{"compound": "Rh8Co", "space_group": "I4/mmm", "method": "MACE-MPA-0 (machine-learned potential)", "remark": "not the ground state", "volume [Å³/atom]": 14}
{"compound": "hexagonal Rb2NaP", "space_group": "P63/mmc", "method": "PET-OMAD-S (machine-learned potential)", "volume [Å³/atom]": 33}
{"compound": "monoclinic K3MgZn2As3O12", "space_group": "C2", "method": "GGA-PBEsol", "volume [Å³/atom]": 17}
{"compound": "orthorhombic Ni3Sn", "space_group": "Pmmn", "expt.": "Ni3Sn (Fm-3m): volume = 13.37 Å³/atom (diffraction)", "method": "MACE-MPA-0 (machine-learned potential)", "volume [Å³/atom]": 13}
{"compound": "cubic TiRuAl2", "space_group": "F-43m", "method": "GGA-PBEsol", "volume [Å³/atom]": 14}
{"compound": "tetragonal Ba4Rh2AgAuN2", "space_group": "I4/mmm", "method": "PET-OMat-S (machine-learned potential)", "volume [Å³/atom]": 26}
{"compound": "InSnTe", "space_group": "R-3m", "method": "r2SCAN+D3(BJ)", "volume [Å³/atom]": 36}
{"compound": "Mg2NiPdO6", "space_group": "R3", "method": "LDA+U", "volume [Å³/atom]": 10}